Computed values

In the lab, PuPt2 (Fd-3m) shows a volume of 18.53 Å³/atom (diffraction). According to HSE12, PuPt₂ (space group Fd3̄m) has a volume of 19 Å³ per atom. According to GFN1-xTB (tight binding), Zr₄S₅Se₂Te (space group P3m1) (under 4 GPa pressure) (remark: doubtful: it relaxed to a cell whose proportions differ from the given one's by over 8%) has a volume of 21 Å³ per atom. At the HSE06 level, CrZn₃ (space group I4/mmm) shows a volume of 15 Å³ per atom. According to PBEsol, Sr₃Sc₂ZrO₉ (space group P3̄m1) has a volume of 14 Å³ per atom. At the vdW-DF-cx level, IrNi2Si4 (space group R-3m) shows a volume of 14 Å³ per atom. At the CHGNet 0.3.0 (machine-learned potential) level, Ru₄CoIr₇ (space group C2) ([010] axis strained uniaxially by -1.2%) shows a volume of 14 Å³ per atom. When Ba3SrTa2O9 (P63/mmc) is measured, the volume is 16.34 Å³/atom (diffraction). At the PBEsol level, Ba3SrTa2O9 (space group P-3m1) shows a volume of 15 Å³ per atom. According to r2SCAN+D3(BJ), strontium boride (space group Pm3̄m) ([110] axis strained uniaxially by -1.5%) has a volume of 10 Å³ per atom. Experiment gives PuRu (Pm-3m) a volume of 19.03 Å³/atom (diffraction). At the PET-OMat-S (machine-learned potential) level, PuRu (space group Pm3̄m) shows a volume of 19 Å³ per atom. According to SCAN+rVV10, Ce₃ZnN (space group P4/mmm) has a volume of 21 Å³ per atom. At the r²SCAN level, Cd3STe2 (space group Imm2) (-2% biaxial strain in the (001) plane) shows a volume of 31 Å³ per atom. According to HSE06+D3, OCl₂ (space group I4₁/amd) (under 0.5 GPa pressure) has a volume of 23 Å³ per atom. At the r²SCAN level, VWGe (space group P4/nmm) shows a volume of 15 Å³ per atom. At the HSEsol level, Co2AlSi (space group Fm-3m) (spins ferromagnetic) shows a volume of 11 Å³ per atom. At the SevenNet-0 (machine-learned potential) level, V₄Pt₃Co (space group P4/mmm) shows a volume of 14 Å³ per atom. According to PBEsol, Ni₃Ag₂In (space group C2) (under 5 GPa pressure) has a volume of 14 Å³ per atom.